HSE run on Co2Pt2Cu3 [I4mm] finished: density of states within about 0.2 eV of the Fermi level = 0.289 states/eV per atom, spin polarisation near the Fermi level = -18.68 %, largest spin moment on one atom = 2.409 μB
v2-sregTM run on CaLaSe2 [P4/mmm, tetragonal], biaxially strained by -0.75% in the (001) plane finished: density of states within about 0.2 eV of the Fermi level = 0.345 states/eV per atom, mean Fermi velocity = 7.041 10⁵ m/s
HSE run on Ag2SnSbSe4 [P2/m, monoclinic], biaxially strained by -3.6% in the (001) plane finished: density of states within about 0.2 eV of the Fermi level = 0.149 states/eV per atom
mBEEF run on Al5N3PAs [R3m, rhombohedral], pressure: 5 GPa finished: density of states within about 0.2 eV of the Fermi level = 0.115 states/eV per atom
r²SCAN run on La2Ni3MnGe4 [P-4m2] finished: density of states within about 0.2 eV of the Fermi level = 0.554 states/eV per atom, shear modulus (Hill average) = 54.76 GPa, Young's modulus (Hill average) = 140.5 GPa, elastic constant C11 = 184.7 GPa, elastic constant C12 = 53.98 GPa, elastic constant C13 = 83.78 GPa
DFT-LDA run on Si5C3 [P-4m2, tetragonal], pressure: 3 GPa (remark: doubtful) finished: density of states within about 0.2 eV of the Fermi level = 0.221 states/eV per atom
PBEsol+SOC run on K2RuCl6 (potassium hexachlororuthenate(IV)) [P-3m1, trigonal] finished: density of states within about 0.2 eV of the Fermi level = 0.554 states/eV per atom, largest spin moment on one atom = 1.349 μB, largest orbital moment on one atom, in size = 0.187 μB
GGA-PBEsol run on Co2In3 [P-3m1, trigonal] finished: density of states within about 0.2 eV of the Fermi level = 0.933 states/eV per atom, spin polarisation near the Fermi level = -25.27 %, shear modulus (Hill average) = 55.16 GPa, Young's modulus (Hill average) = 142.8 GPa, elastic constant C11 = 182.2 GPa, elastic constant C12 = 91.87 GPa
BEEF-vdW run on AlCu7 [P2/m] finished: density of states within about 0.2 eV of the Fermi level = 0.285 states/eV per atom
DFT-LDA run on Ag2SnSTe2 [P3m1, trigonal] finished: density of states within about 0.2 eV of the Fermi level = 0.624 states/eV per atom
r²SCAN+SOC run on tetragonal molybdenum monoboride, pressure: 4 GPa finished: density of states within about 0.2 eV of the Fermi level = 0.307 states/eV per atom
r²SCAN run on NaCl-type plutonium monoantimonide finished: density of states within about 0.2 eV of the Fermi level = 2.570 states/eV per atom, mean Fermi velocity = 1.070 10⁵ m/s, spin polarisation near the Fermi level = 96.43 %, largest spin moment on one atom = 4.981 μB [measured: ordered moment = 0.75 μB (for Pu, at a low temperature, by neutron diffraction, on a single crystal)]
r²SCAN run on RuCo5Cu2 [Immm, orthorhombic], shear strain of +4.5% between the [001] and [100] directions finished: density of states within about 0.2 eV of the Fermi level = 0.752 states/eV per atom, spin polarisation near the Fermi level = -53.62 %, largest spin moment on one atom = 1.970 μB, energy relative to the unstrained cell = 8.385 meV/atom, shear stress = 5.166 GPa
SCAN run on Y2Sc2BiSe3 [Cmmm, orthorhombic] finished: density of states within about 0.2 eV of the Fermi level = 0.471 states/eV per atom
r²SCAN run on Ti2Mo2N3 [I4/mmm] finished: density of states within about 0.2 eV of the Fermi level = 0.371 states/eV per atom
N12 run on Hf3S4SeTe [P3m1, trigonal], biaxially strained by +1.6% in the (0001) plane finished: density of states within about 0.2 eV of the Fermi level = 0.223 states/eV per atom
optPBE-vdW run on NbAl8 [I4/mmm, tetragonal] finished: density of states within about 0.2 eV of the Fermi level = 0.608 states/eV per atom
rVV10 run on TaPtS4 [P2/m, monoclinic], pressure: 2 GPa finished: density of states within about 0.2 eV of the Fermi level = 0.580 states/eV per atom
LAK run on SrCu [P63/mmc] finished: density of states within about 0.2 eV of the Fermi level = 0.552 states/eV per atom
HSE run on La2RhCd4Ge2 [I4/mmm] finished: density of states within about 0.2 eV of the Fermi level = 0.363 states/eV per atom
r²SCAN run on UGe2 [Cmmm], +3% biaxial strain in the (100) plane finished: density of states within about 0.2 eV of the Fermi level = 0.953 states/eV per atom, spin polarisation near the Fermi level = 47.68 %, largest spin moment on one atom = 2.106 μB [measured: unstrained UGe2 (Cmmm): ordered moment = 1.42 μB (for U)]
HSE run on Hf4AuCu2Ga [R-3m, rhombohedral] finished: density of states within about 0.2 eV of the Fermi level = 0.615 states/eV per atom, shear modulus (Hill average) = 40.82 GPa, Young's modulus (Hill average) = 111.3 GPa, elastic constant C11 = 202.3 GPa, elastic constant C12 = 113.9 GPa, elastic constant C13 = 93.77 GPa
DFT-LDA run on Sr2V2O5 [Pmmm] finished: density of states within about 0.2 eV of the Fermi level = 0.490 states/eV per atom, largest spin moment on one atom = 0.034 μB
GGA-PBEsol run on alpha-Sr2VO4 [I4/mmm, tetragonal] finished: density of states within about 0.2 eV of the Fermi level = 0.325 states/eV per atom, spin polarisation near the Fermi level = 82.51 %, largest spin moment on one atom = 0.588 μB